First-principles data

hybrid DFT (HSE06) predicts that hexagonal SrAuAs (P-6m2) (+1.2% biaxial strain in the (0001) plane) has a density of states within about 0.2 eV of the Fermi level of 0.114 states/eV per atom, an energy relative to the unstrained cell of 3.981 meV/atom and a mean in-plane stress, positive in tension of 2.132 GPa.
DFT (r2SCAN) predicts that tetragonal Cu₃Bi (I4/mmm) has a formation energy of 0.30 eV per atom.
HSEsol predicts that tetragonal Fe₃CoPd₂Ni₆ (P4mm) has a density of states within about 0.4 eV of the Fermi level of 0.273 states/eV per atom, a spin polarisation near the Fermi level of -23.60 % and a largest spin moment on one atom of 3.562 μB.
DFT (r2SCAN) gives In2Al5As4Sb3 (R3m) (+0.75% uniaxial strain along [0001]) (remark: doubtful: the gap is so narrow that the bands may be crossed or inverted) a calculated smallest direct gap of 0.028 eV.
DFT (r2SCAN) gives trigonal Hg₅ZnS₂Te₄ (P3m1) a lattice constant a of 4.447 Å, a lattice constant c of 21.80 Å, a density of 7.308 g/cm³, a mean distance to the nearest neighbour of 2.647 Å, a shortest distance from Hg to its first shell of neighbours of 2.542 Å and a longest distance from Hg to its first shell of neighbours of 2.832 Å.
DFT (LDA) gives La2Se2HF (P-6m2) a formation energy of -2.39 eV per atom.
hybrid DFT (HSE06) gives tetragonal BaAlSiF (P4/nmm) a calculated band gap of 0.00 eV.
SevenNet-0+D3(BJ) (machine-learned potential) gives InBiSb2S3Te3 (Cm) (Cm order with 100% unlike pairs) a formation energy of -0.31 eV per atom.
DFT (PBEsol) gives cubic YbPt (Pm-3m) (+2.4% biaxial strain in the (111) plane) a volume of 19.3 Å³ per atom. Experiment gives unstrained YbPt (Pnma) a volume of 20.63 Å³/atom (diffraction).
rVV10 gives orthorhombic Os₂Fe₄GaSn (Amm2) (-2.4% biaxial strain in the (010) plane) a net magnetic moment of 1.10 μB per atom.
DFT (PBEsol) predicts that hexagonal Co₃N (tricobalt nitride) (P6₃22) (spins ferromagnetic) has a net magnetic moment of 0.62 μB per atom.
r2SCAN+D3(BJ) gives TiV3SSe7 (Pm) a density of 5.363 g/cm³, a mean distance to the nearest neighbour of 2.471 Å, a lattice constant a of 5.823 Å, a lattice constant b of 3.353 Å, a lattice constant c of 12.46 Å and a β of the conventional cell of 90.16 °.